formula, space group, system, measured, functional, result
tetragonal LaCu₄P₃, P4/mmm, -, -, r²SCAN, length of lattice vector a 3.874 angstrom; unit-cell parameter c 8.419 angstrom
monoclinic NaScAs₂O₇, C2, -, "a = 6.959, b = 8.712, c = 4.817 Å (single crystal, 293 K, single-crystal X-ray diffraction, on the paper's own axes)", HSE, length of lattice vector a 6.964 angstrom; lattice parameter b 8.766 angstrom; unit-cell parameter c 4.834 angstrom; conventional unit-cell parameter β 102.1 degrees
Hg2Zn3Te5, Cm, -, -, r²SCAN, length of lattice vector a 7.701 angstrom; lattice parameter b 4.446 angstrom; unit-cell parameter c 18.42 angstrom
orthorhombic In₃NAsSb, Imm2, "Al dopant on an In site (site 1 of 3), 1 in every 15 substituted", -, r²SCAN, length of lattice vector a 4.161 angstrom; lattice parameter b 4.132 angstrom; unit-cell parameter c 17.36 angstrom; mean distance between the dopant and its 2 nearest neighbours 1.949 angstrom; per-atom volume change ΔV/V0 -1.790 %
hexagonal IrGa₂, P-62m, -, -, r²SCAN, length of lattice vector a 7.091 angstrom; unit-cell parameter c 3.066 angstrom
monoclinic ordered PbSe₀.₇₅Te₀.₂₅, C2/m, -, -, HSE, length of lattice vector a 4.426 angstrom; lattice parameter b 7.671 angstrom; unit-cell parameter c 14.67 angstrom
monoclinic ordered MgHf₀.₅Ti₁.₅O₅, Cm, -, -, HSE, length of lattice vector a 9.855 angstrom; lattice parameter b 3.791 angstrom; unit-cell parameter c 10.08 angstrom; conventional unit-cell parameter β 91.02 degrees
triclinic Y₆Ge₂SbSe₃, P-1, -, -, r²SCAN, length of lattice vector a 4.173 angstrom; lattice parameter b 8.363 angstrom; unit-cell parameter c 9.329 angstrom
cubic YGaF₆, Fm-3m, "Zr dopant on an Y site, 1 in every 8 substituted", -, r²SCAN, length of lattice vector a 8.098 angstrom; mean distance between the dopant and its 6 nearest neighbours 2.134 angstrom; per-atom volume change ΔV/V0 -0.485 %
orthorhombic MgSe, Pmmn, "S dopant on a Se site (site 2 of 2), S doping level: 2.78%", -, HSE, length of lattice vector a 4.222 angstrom; lattice parameter b 12.97 angstrom; unit-cell parameter c 6.205 angstrom; mean distance between the dopant and its 4 nearest neighbours 2.479 angstrom; per-atom volume change ΔV/V0 -0.351 %
stannite Cu2CdSnSe4, I-42m, "Ti substituting for Sn, 1 in 4", -, r²SCAN, length of lattice vector a 5.835 angstrom; unit-cell parameter c 11.38 angstrom; mean distance between the dopant and its 4 nearest neighbours 2.428 angstrom; per-atom volume change ΔV/V0 -1.393 %
hexagonal β-CuCNS, -, -, "a = 3.85, c = 10.938 Å", r²SCAN, length of lattice vector a 3.789 angstrom; unit-cell parameter c 10.91 angstrom
rhombohedral Ca₄Ag₃Ge, R-3m, -, -, r²SCAN, length of lattice vector a 5.153 angstrom; unit-cell parameter c 25.62 angstrom
rhombohedral CsRbAuCl, R3m, -, -, r²SCAN, length of lattice vector a 4.881 angstrom; unit-cell parameter c 24.51 angstrom
L10 MnAl, -, "Fe dopant on an Al site, 1 in every 16 substituted", -, r²SCAN, length of lattice vector a 2.725 angstrom; unit-cell parameter c 3.600 angstrom; mean distance between the dopant and its 12 nearest neighbours 2.639 angstrom; per-atom volume change ΔV/V0 -0.277 %
tetragonal Ni₁₅In₄Sn, P4/mmm, -, -, GGA-PBEsol, length of lattice vector a 3.682 angstrom; unit-cell parameter c 18.40 angstrom
tetragonal CaRhBi₂, P4/nmm, "Cd dopant on a Bi site (8-fold site), 1 in every 16 substituted", -, r²SCAN, length of lattice vector a 4.544 angstrom; unit-cell parameter c 9.896 angstrom; mean distance between the dopant and its 8 nearest neighbours 3.317 angstrom; per-atom volume change ΔV/V0 -1.108 %
TaIrCo6, P4/mmm, -, -, r²SCAN, length of lattice vector a 3.613 angstrom; unit-cell parameter c 7.338 angstrom
wurtzite-derived MgGeN₂, -, "Cd dopant on a Mg site, Cd doping level: 25%", -, HSE, length of lattice vector a 5.524 angstrom; lattice parameter b 6.666 angstrom; unit-cell parameter c 5.235 angstrom; mean distance between the dopant and its 4 nearest neighbours 2.225 angstrom; per-atom volume change ΔV/V0 2.994 %
Cu2ZnGeTe4, I-42m, "Pt substituting for Cu, 1 in 10", -, r²SCAN, length of lattice vector a 6.040 angstrom; unit-cell parameter c 12.00 angstrom; mean distance between the dopant and its 4 nearest neighbours 2.587 angstrom; per-atom volume change ΔV/V0 0.422 %
rhombohedral Mg₃Zn₄Se₇, R3m, -, -, HSE, length of lattice vector a 4.101 angstrom; unit-cell parameter c 70.63 angstrom
AuAgGe4P4, P2/c, -, -, r²SCAN, length of lattice vector a 6.380 angstrom; lattice parameter b 3.994 angstrom; unit-cell parameter c 16.46 angstrom; theoretical density 6.127 g/cc; mean nearest-neighbour (NN) spacing 2.371 angstrom; conventional unit-cell parameter β 111.6 degrees
BaPt2Zn4, P42/mnm, "Au substituting for Pt, 1 in 8", -, r²SCAN, length of lattice vector a 7.979 angstrom; unit-cell parameter c 4.098 angstrom; mean distance between the dopant and its 6 nearest neighbours 2.702 angstrom; per-atom volume change ΔV/V0 0.837 %
Pd2AuSnSb, P3m1, "Ga substituting for Sn, 1 in 6", -, r²SCAN, length of lattice vector a 4.459 angstrom; unit-cell parameter c 5.675 angstrom; mean distance between the dopant and its 6 nearest neighbours 2.603 angstrom; per-atom volume change ΔV/V0 -1.502 %